Simulation summary

- Ta2Re2W3 (Cm, #8): HSE06 calculated bandgap energy 0.00 eV
- Hf2TiSiC4(11-20) surface (P3m1, #156), 5.1 Å film: MACE-MPA-0 (machine-learned potential) specific surface energy 1.58 J/m²
- InAl3P2Sb2 (R3m, #160), selenium dopant on an antimony site (Se_Sb) (next to 4 Al), 1 in 8: MGGAC calculated width of the largest electronic gap close to EF 1.461 eV, calculated energy separation between the highest filled and lowest empty states 0.000 eV
- YSc2Pd4Zn(11-20) surface (R-3m, #166), 9.1 Å film: r2SCAN nearest-neighbor distance averaged over all atoms 2.702 Å, z_max − z_min of the slab's atomic positions 7.386 Å, minimum atomic pair distance r_min 2.633 Å
- Sr4SiGeO8 (Pc, #7): AM05 (remark: doubtful: it includes the strain energy of another functional's geometry) mixing energy relative to Sr2SiO4 and Sr2GeO4 in the P21/c structure 5.441 meV atom⁻¹
- TlIn4I5 (R-3m, #166), neutral missing iodine atom (v_I) (site 3 of 3), 30-atom cell, from the pure elements: r2SCAN defect formation energy 2.92 eV
- In2Ga4P5Sb (Cm), neutral In vacancy (next to 4 P), 36-atom cell: optPBE-vdW calculated width of the largest electronic gap close to EF 0.428 eV, calculated energy separation between the highest filled and lowest empty states 0.000 eV
- chalcopyrite CuInSe2, arsenic dopant on a selenium site (As_Se), 1 in 16: HSE06 calculated width of the largest electronic gap close to EF 0.569 eV, calculated energy separation between the highest filled and lowest empty states 0.000 eV [experimental value: undoped CuInSe2 (chalcopyrite, I-42d): band gap 1.01 eV (quoted experimental gap-composition relation)]
- TlPS3 (Immm, #71), neutral missing sulfur atom (v_S) (2-fold site), 40-atom cell: HSE06 calculated width of the largest electronic gap close to EF 2.799 eV, calculated energy separation between the highest filled and lowest empty states 2.799 eV
- TaW2S3Se3 (Cm, #8), freestanding sheet, 1 layer: r2SCAN+D3(BJ) ΔHf -0.80 eV/atom
- CaSb2O4 (C2/m, #12), freestanding sheet, 1 layer: rVV10 calculated minimum vertical band gap 3.084 eV
- YAl3O6(0 0 1) surface (C2/c, #15), 10.2 Å film: HSE12s conduction band minimum below the vacuum level 1.93 eV
- Mn6Fe3CoNi2 (Cm, #8): PBEsol ΔHf -0.01 eV/atom
- D022 NbAl3, indium dopant on a niobium site (In_Nb), 11.1% In: r2SCAN DOS near EF (about ±0.4 eV) 0.247 states/eV per atom
- CdI2, Ag substituting for Cd in a sheet, 1 in 16: AM05 net μ_spin per cell 1 μB, largest single-site spin moment (m_max) 0.167 μB
- NaLuSeS (P2/m, #10): r2SCAN atomic volume 23.1 Å³/atom
- Ca2Pd3Sb (P63/mmc), (10-10) surface, 14.5 Å film: PET-OMat-S (machine-learned potential) specific surface energy 0.85 J/m²
- alpha-cristobalite GeO2, neutral missing germanium atom (v_Ge), 24-atom cell, O-rich: optB88-vdW (remark: doubtful: it includes the strain energy of another functional's geometry) defect formation energy 5.48 eV
- FeCoPt4Ni4 (P4mm), (110) surface, 5.6 Å film: PET-OMat-S (machine-learned potential) specific surface energy 2.18 J/m²
- Ag2HgI4 (I-42m, #121): r2SCAN ΔHf -0.47 eV/atom
- TaIr4Al5 (P4/mmm, #123), hafnium dopant on a tantalum site (Hf_Ta), 1 in 4: MS-B86bl DOS near EF (about ±0.4 eV) 0.249 states/eV per atom
- Hf2Pt12AlGa (I4/mmm, #139): HSE06 calculated bandgap energy 0.00 eV
- GaAlS3 (R32), neutral Ga vacancy, 40-atom cell, from the pure elements: SevenNet-l3i5 (machine-learned potential) defect formation energy 3.16 eV
- Fr5Br2I3 (C2/m), (110) surface, 10.1 Å film: PBEsol VBM depth below vacuum 5.12 eV